Simulation summary

DFT (PBEsol) run on Ir₂CoAl₃ (C2/m), +2.4% strain along [010], no Poisson relaxation finished: largest spin moment on one atom = 0.170 μB, energy relative to the unstrained cell = 8.372 meV/atom, uniaxial stress, positive in tension = 8.566 GPa
DFT (r2SCAN) run on NiSO3 (Pnma) finished: largest spin moment on one atom = 1.690 μB
mBJ run on LiNbO3-type MnTiO₃ finished: largest spin moment on one atom = 4.374 μB [measured: ordered moment = 3.9 μB (for Mn, at 2 K, by neutron diffraction)]
DFT (r2SCAN) run on elpasolite Rb₂KCrF₆ finished: largest spin moment on one atom = 2.858 μB